Experimentally, AgAlSe2 (I-42d) at ambient pressure has a band gap of 2.7 eV (powder, diffuse reflectance). Calculations on chalcopyrite silver aluminium diselenide (I4̄2d, tetragonal) (under an applied pressure of 1.5 GPa) with HISS+SOC yield a computed bandgap of 2.81 eV. With MACE-MPA-0+D3(BJ) (machine-learned potential), we obtain for Hg₄Be₂TeSe₅ (Cm, monoclinic) a bulk modulus B of 57 GPa. Calculations on gadolinium orthotantalate (GdTaO₄) (P2/c, monoclinic) with CHGNet 0.3.0 (machine-learned potential) yield a lowest zone-center optical phonon frequency (negative if imaginary) of 86.93 cm⁻¹. Calculations on MnInCu₂Se₄ (I4̄2m, tetragonal) with HSE12 yield a volume of 23.8 Å^3/atom. Calculations on Al₂NbTi₃ (P3̄m1, trigonal) with DFT (r2SCAN) yield a volume of 16.6 Å^3/atom. With optB88-vdW, we obtain for Ti₄Si₃Ge (Cmmm, orthorhombic) a DOS within ~0.2 eV of EF of 0.573 states/eV per atom. With hybrid DFT (HSE06), we obtain for CdZn3Se4 (R3m) (-1.2% biaxial strain in the (11-20) plane) a volume of 24.2 Å^3/atom. With DFT (PBEsol), we obtain for Nb₂InK₃O₈ (P3̄m1, trigonal) a mean high-frequency relative permittivity of 3.325 and a static refractive index n(0) averaged over directions of 1.823. Calculations on InSrNaF₆ (P312, trigonal) (under an applied pressure of 10 GPa) with HSE06+BSE yield an Eb (lowest direct exciton) of 1.835 eV, a photon energy of the first optically allowed exciton resonance of 6.230 eV and a n_BSE(589 nm) of 1.536. With PBEsol+SOC, we obtain for Ti₃W₅ (Pm, monoclinic) a computed bandgap of 0.00 eV. With DFT (r2SCAN), we obtain for PdFe₅Pt₂ (I4/mmm, tetragonal) a DOS within ~0.4 eV of EF of 0.744 states/eV per atom, a spin polarization near EF of -66.88 %, a largest normal-mode wavenumber at the simulation cell's Brillouin-zone center of 264.3 cm⁻¹, a maximum local spin moment of 3.192 Bohr magnetons and an energy of mixing ΔE_mix (reference states: PtPd₃ and PtFe₃, both in space group Pm3̄m) of -48.99 meV per atom. Calculations on W₄TiHf (F4̄3m, cubic) with DFT (LDA) yield a computed bandgap of 0.00 eV. Calculations on Al₃PdIr₂Ti₃ (P6̄2m, hexagonal) with DFT (r2SCAN) yield a volume of 15.3 Å^3/atom. Calculations on AlGa₂Ta (I4̄m2, tetragonal) with DFT (r2SCAN) yield a ρ_calc of 9.282 g/cc, an average nearest-neighbor distance of 2.682 Å, an a of 3.792 Å, a c-axis length of 8.641 Å and an average distance from the Ta site to its 12 nearest neighbors of 2.810 Å. Calculations on P₄SeS (P1̄, triclinic) with PET-MAD-S 1.6+D3(BJ) (machine-learned potential) yield a bulk modulus B of 29 GPa. Calculations on Mo₂Nb (Cmcm, orthorhombic) with DFT (PBEsol) yield a DOS within ~0.2 eV of EF of 0.514 states/eV per atom. Calculations on Sn₃As₂Se₅S (P1, triclinic) with DFT (PBEsol) yield a largest normal-mode wavenumber at the simulation cell's Brillouin-zone center of 313.3 cm⁻¹ and an energy of mixing ΔE_mix (reference states: Sn₃As₂S₆ and Sn₃As₂Se₆, both in space group P3̄) of 0.469 meV per atom. Calculations on CuWTi (P4/nmm, tetragonal) ((110) in-plane biaxial strain of +1.2%) with DFT (PBEsol) yield a ρ(300 K) of 13.6 uOhm cm. Experimentally, Ta2C (P-3m1) has a volume of 13.77 Å³/atom (293 K, diffraction). With DFT (r2SCAN), we obtain for ditantalum carbide (Ta₂C) (R3̄m, rhombohedral) a volume of 14.0 Å^3/atom. Calculations on CaO₄Br₂ (Ccce, orthorhombic) (fixed SrO₄Br₂ cell) with r2SCAN+rVV10 yield a computed smallest valence-to-conduction band gap at the same k-point of 2.421 eV. With DFT (r2SCAN), we obtain for PtGdCdGe₂ (I4̄m2, tetragonal) a polycrystalline transverse sound velocity of 2.042 km s⁻¹ and an elastic Debye temperature θD of 252.7 K. With SCAN+rVV10, we obtain for FeCrV₄ (P4/mmm, tetragonal) a volume of 12.1 Å^3/atom. Calculations on Ag₂CaS₂ (I4₁/amd, tetragonal) with DFT (r2SCAN) yield a formation energy of -1.02 eV atom⁻¹. Calculations on As3BN4 (P-43m) (on the lattice of In3BN4) with SOGGA yield a lowest zone-center optical phonon frequency (negative if imaginary) of -201.1 cm⁻¹.